Calculated properties

CdHg6Te7 (R3m)
functional: PBEsol0
computed smallest direct gap: 0.520 eV

Ba3Sc4O9 (R-3m, #166)
functional: DFT-PBEsol
mean electronic relative permittivity: 4.768
long-wavelength refractive index (mean over directions): 2.183
birefringence (extraordinary less ordinary index): 0.069

CsSrScI6 (P312, #149)
functional: TASK
remark: doubtful
mean electron effective mass: 7.26 m_e

Mo3C2P (R32)
functional: DFT-PBEsol
formation energy: -0.19 eV/atom

TaRhNi2 (I4/mmm)
functional: MACE-MPA-0 (machine-learned potential)
bulk modulus: 247 GPa

Ir (Cmcm, #63)
functional: HSEsol+SOC
volume: 13.8 Å³/atom
measured: Ir (Fm-3m): volume 14.15 Å³/atom (diffraction)

Y2S2Te (Immm)
functional: DFT-PBEsol
lowest optical phonon at the zone centre (negative if imaginary): 34.09 cm⁻¹

CaS3 (Aea2)
functional: SevenNet-l3i5 (machine-learned potential)
remark: doubtful: it relaxed to a cell whose proportions differ from the given one's by over 8%
bulk modulus: 34 GPa